First-principles data

Compound & Symmetry & System & Theory & Remark & Result & lab value \\
\hline
WMo2N3 & P-3m1 & -1% uniaxial strain along [1-100] & PBEsol & - & volume 10 Å³ per atom & - \\
Mg₂SnGeO₆ & R3, no. 146 & - & PBEsol & doubtful & hole mass (harmonic mean over directions) 1.862 m_e & - \\
Sn (tin) & P6₃/mmc, no. 194 & - & TPSS & - & volume 36 Å³ per atom & Sn (I41/amd): volume = 27.05 Å³/atom (diffraction) \\
Al₂S₃ (aluminium sulfide) & R3̄c, no. 167 & +3% biaxial strain in the (0001) plane, other dimensions held & PBE & - & lowest optical phonon at the zone centre (negative if imaginary) 155.2 cm⁻¹; mean electronic relative permittivity 7.354 & - \\
stishovite (silicon dioxide) & P4₂/mnm, no. 136 & - & PBEsol & - & calculated band gap 4.8 eV & optical gap = 8.75 eV (single crystal, 290 K, optical absorption threshold) \\
Ti₂Si₃C₅ & R3m, no. 160 & - & r2SCAN & doubtful & hole mass (harmonic mean over directions) 1.627 m_e & - \\
Cd₃HgSTe₃ & Pm, no. 6 & -0.5% biaxial strain in the (100) plane & PBEsol & - & lattice constant a 7.350 Å; lattice constant b 4.444 Å; lattice constant c 7.690 Å; density 6.298 g/cm³; mean distance to the nearest neighbour 2.658 Å; shortest distance from S to its first shell of neighbours 2.517 Å & - \\
Mo₃Re₇ & P3m1, no. 156 & at 7.5 GPa & PBEsol & - & lattice constant a 2.734 Å; lattice constant c 22.49 Å; density 18.15 g/cm³; mean distance to the nearest neighbour 2.703 Å; shortest distance from Mo to its first shell of neighbours 2.734 Å; longest distance from Mo to its first shell of neighbours 2.862 Å & - \\
HfSiTe (hafnium silicon telluride) & P4/nmm, no. 129 & - & r2SCAN & doubtful & density of states at the Fermi level 0.086 states/eV per atom & - \\
epsilon-indium monoselenide & - & +1% biaxial strain in the (0001) plane & PBE+D3(BJ) & - & energy relative to the unstrained cell 1.069 meV/atom; mean in-plane stress, positive in tension 0.741 GPa & - \\
TiTaSi₄ & Amm2, no. 38 & +0.75% biaxial strain in the (001) plane & MACE-MPA-0 (machine-learned potential) & - & volume 15 Å³ per atom & - \\
NiFe & C2/m, no. 12 & +1.5% biaxial strain in the (001) plane & LDA & - & calculated band gap 0.0 eV & - \\
TiTaC₂ & P4/mmm, no. 123 & - & PBEsol & - & density of states within about 0.2 eV of the Fermi level 0.297 states/eV per atom; mean Fermi velocity 6.945 10⁵ m/s; shear modulus (Hill average) 220.5 GPa; Young's modulus (Hill average) 534.4 GPa; elastic constant C11 598.4 GPa; elastic constant C12 202.1 GPa & - \\
ZrTiSiGe & Pmm2 & - & PBEsol & - & energy of formation -0.6 eV per atom & - \\
Li₂FeP₂Se₆ & P312, no. 149 & on the lattice of Li2FeP2S6 & PBE & doubtful & calculated smallest direct gap 0.731 eV & - \\
Zn₃Bi & I4/mmm, no. 139 & - & PBE & - & density of states within about 0.2 eV of the Fermi level 0.318 states/eV per atom; mean Fermi velocity 12.49 10⁵ m/s & - \\